First-principles data

According to PBEsol, orthorhombic AGSe (AgGaSe₂) (space group Pmn2₁, orthorhombic) (remark: without LO-TO splitting) has a top optical phonon of 280 cm⁻¹. In the lab, AgGaSe2 (I-42d) shows a highest zone-centre phonon of 252 cm⁻¹ (by infrared spectroscopy). According to PET-OMAD-S (machine-learned potential), Cr3Si-type Zr₃Hg has a shear modulus (Hill average) of 54.40 GPa, a Young's modulus (Hill average) of 139.9 GPa, an elastic constant C11 of 212.7 GPa, an elastic constant C12 of 57.41 GPa, an elastic constant C44 of 42.74 GPa and a Poisson's ratio (Hill average) of 0.286. At the PBEsol level, orthorhombic TaNbW₂ (space group Imm2, orthorhombic) (remark: without LO-TO splitting) shows a top optical phonon of 243 cm⁻¹. At the PET-OMAD-S (machine-learned potential) level, GaAlSb2 (space group P-4m2) shows an elastic constant C44 of 36.45 GPa, a Poisson's ratio (Hill average) of 0.257, a Vickers hardness (empirical estimate) of 4.203 GPa, a longitudinal speed of sound in a polycrystal of 4.169 km/s, a transverse speed of sound in a polycrystal of 2.384 km/s and an elastic Debye temperature of 257.2 K. In the lab, Al0.5Ga0.5Sb (alloy, F-43m) shows a Knoop hardness of 335 kgf/mm² (polycrystal). According to PBEsol, tetragonal lutetium oxyorthosilicate (Lu₂SiO₅) (space group I4₁/amd, tetragonal) (using the Sc₂SiO₅ cell parameters) has a theoretical band gap of 2.58 eV. When unstrained Lu2SiO5 (C2/c) is measured, the optical gap is 6.6 eV (8 K). At the r2SCAN+D3(BJ) level, trigonal HfRuI₆ (space group P-31m, trigonal) (biaxially strained by +1.5% in the (0001) plane, cell otherwise fixed) (remark: without LO-TO splitting) shows a top optical phonon of 198 cm⁻¹. According to LAK, rhombohedral Ba₃Mg₃AsN₂H₃ (space group R3, rhombohedral) has a volume of 19.3 Å³ per atom. According to PBEsol, trigonal La₃Ag₂Al (space group P-3m1, trigonal) has a lowest optical phonon at the zone centre (negative if imaginary) of 41.17 cm⁻¹. At the HLE17 level, tetragonal CdMg₄S₄Se (space group I-4m2, tetragonal) (biaxially strained by -4.5% in the (110) plane, cell otherwise fixed) shows a theoretical band gap of 3.90 eV. At the PET-OMAD-S (machine-learned potential) level, tetragonal CoNi₂Al₃ (space group P4/mmm, tetragonal) shows an elastic constant C44 of 124.7 GPa, a Poisson's ratio (Hill average) of 0.306, a longitudinal speed of sound in a polycrystal of 6.513 km/s, a transverse speed of sound in a polycrystal of 3.443 km/s and an elastic Debye temperature of 506.5 K. At the PBEsol level, orthorhombic hafnium germanate (HfGeO₄) (space group Cmmm, orthorhombic) (pressurized to 20 GPa) shows a theoretical smallest direct gap of 1.971 eV. At the TPSS level, L10 NiFe (space group P4/mmm, tetragonal) (ε_[100] = +3%, uniaxial) (remark: doubtful) shows an energy relative to the unstrained cell of 9.135 meV/atom. At the GW (G₀W₀@r2SCAN) level, monoclinic BaHfAs₂O₈ (space group C2/m, monoclinic) shows a theoretical smallest direct gap of 7.028 eV. At the r²SCAN level, monoclinic BaSrZnAsSb (space group Pm, monoclinic) shows a volume of 33.3 Å³ per atom. At the SG4 level, ZnZr3 (space group P63/mmc) shows a volume of 20.0 Å³ per atom. At the GW (G₀W₀@PBEsol) level, monoclinic NaC₂S₂ (space group C2/m, monoclinic) shows a theoretical smallest direct gap of 2.783 eV.